Computed values

K2InGaO4 (I-4) by r2SCAN => volume 16.4 Å³ per atom
1T-palladium disulfide (P-3m1), spin-restricted by r2SCAN+rVV10 => volume 17.6 Å³ per atom [expt.: PdS2 (Pbca): volume 18.99 Å³/atom (diffraction)]
Ge2WO5 (P21/c) by r2SCAN => volume 15.8 Å³ per atom
SrInAlO4 (I4mm) by r2SCAN => volume 11.8 Å³ per atom
PdHf2O5 (P212121) by r2SCAN => volume 14.2 Å³ per atom
GaNbWO6 (Cmmm) by r2SCAN => volume 10.9 Å³ per atom
CrTiF8 (P-1) by r2SCAN+U => volume 14.2 Å³ per atom
YRhOsS5 (C2/m) by r2SCAN+rVV10 => volume 17.9 Å³ per atom
Cd2Zn5Fe2S10 (Pma2) by r2SCAN+rVV10 => volume 20.8 Å³ per atom
Mn2CoNi2Si (C2/m) by r2SCAN => volume 12.1 Å³ per atom
MgBe5N4 (R3m) by r2SCAN => volume 7.2 Å³ per atom
Ti2ReO6 (P21/c) by r2SCAN+U => volume 10.7 Å³ per atom